First-principles data

We ran DFT-HSE06 on TaNb2Cr2N5 (space group Imm2) and found that its calculated electronic band gap is 0.00 eV. We ran GW (G0W0@r²SCAN) on CsAuC2 (space group P42/mmc) and found that its calculated electronic band gap is 3.48 eV. We ran DFT-PBEsol on TiWAlC (space group P-3m1) and found that its calculated electronic band gap is 0.00 eV. We ran M06-HF on orthorhombic dibismuth triselenide ((001) in-plane biaxial strain of -1.5%) and found that its calculated electronic band gap is 6.00 eV. Experimentally, unstrained Bi2Se3 (tetradymite type, R-3m) has a band gap of 0.28 eV. We ran DD-RSH-CAM on BaSnO3 (space group R-3) (at 15 GPa) and found that its calculated electronic band gap is 6.13 eV. Experiment gives BaSnO3 (cubic perovskite, Pm-3m) at ambient pressure a band gap of 3.0 eV (indirect, approximate). We ran r²SCAN+D3(BJ)-ATM+SOC on Ta2W4C3N3 (space group P3m1) and found that its calculated electronic band gap is 0.00 eV. When AsCl5 (space group C2/m) is calculated with GW (G0W0@r²SCAN), the calculated electronic band gap is 3.11 eV. We ran HISS on SrZn5 (space group F-43m) and found that its calculated electronic band gap is 0.00 eV. We ran evGW@r²SCAN on Rb2TaSBr5 (space group I4mm) and found that its calculated electronic band gap is 4.77 eV. We ran DFT-HSE06 on hexagonal zirconium(II) oxide (space group P-62m) and found that its calculated electronic band gap is 0.00 eV. We ran DFT-HSE06 on Sc5SeP4 (space group R-3m) and found that its calculated electronic band gap is 0.00 eV. When IrCuS4 (space group P2/m) is calculated with DFT-PBEsol, the calculated electronic band gap is 0.00 eV. We ran BLYP on Cs2SiF6 (space group Fm-3m) (-1% biaxial strain in the (111) plane) and found that its calculated electronic band gap is 7.09 eV. When SnPt3S8 (space group C2/m) (-2.4% biaxial strain in the (100) plane) is calculated with PBE0, the calculated electronic band gap is 2.48 eV. When Ge9Sn (space group I-4) (+0.8% biaxial strain in the (001) plane) is calculated with DFT-r2SCAN, the calculated electronic band gap is 0.00 eV. In the lab, Ge0.9Sn0.1 (alloy, Fd-3m) shows a smallest direct gap of 0.53 eV (film, 59 nm, 82 K, photovoltage spectroscopy). When Al2TaC2 (space group Immm) (at 3 GPa) is calculated with HISS, the calculated electronic band gap is 0.00 eV. When Ga2SiSe (space group I-42d) (under +4.5% shear between [100] and [001]) is calculated with DFT-HSE06, the calculated electronic band gap is 1.52 eV. We ran HSE03 on Sc2In3YN6 (space group P3m1) and found that its calculated electronic band gap is 2.15 eV. We ran DFT-HSE06 on tricalcium divanadate (Ca3V2O8) (space group C2/m) (ε = -2.25% along [010], all other strain components zero) and found that its calculated electronic band gap is 5.05 eV. As measured, unstrained Ca3V2O8 (R3c) has an optical gap of 3.55 eV (powder, UV-vis diffuse reflectance onset). We ran SCAN on Ti6Ge2Si (space group P-62m) and found that its calculated electronic band gap is 0.00 eV. When Ta3MoN2 (space group P3m1) ((0001) in-plane biaxial strain of +3%) is calculated with HISS+SOC, the calculated electronic band gap is 0.00 eV. When Sc3IrO6 (space group R-3) ((0001) biaxial strain, ε∥ = +1%, ε⊥ = 0) is calculated with DFT-HSE06, the calculated electronic band gap is 3.82 eV. We ran DFT-HSE06 on A15 V3Ge (under +1.8% shear between [110] and [001]) and found that its calculated electronic band gap is 0.00 eV. In the lab, unstrained V3Ge (A15, Pm-3n) shows a band gap of 0 eV (a metal, no gap). When ZnFeIr2 (space group Fm-3m) is calculated with DFT-HSE06, the calculated electronic band gap is 0.00 eV.